compound & symmetry & method & volume [Å³/atom] & expt. \\
\hline
Al$_2$Si$_2$S$_3$O$_3$ & #1 & BEEF-vdW & 14.7 & - \\
Ti$_3$Ga & #221 & r²SCAN+SOC & 16.1 & Ti3Ga (P63/mmc): volume 16.54 Å³/atom (diffraction) \\
ZrTiSSe3 & P1 & HSE06+D3(BJ) & 21.6 & - \\
BaNbRhO6 & P312 & r2SCAN & 15.4 & - \\
AlGaPSb & Pm & r2SCAN & 24.4 & - \\
MgIn$_2$S$_2$Te$_2$ & #5 & PBEsol & 29.8 & - \\
La$_3$Sb & #221 & r2SCAN & 31.3 & - \\
Lu$_3$ScNi$_2$Ga$_2$ & #107 & PBEsol & 18.3 & - \\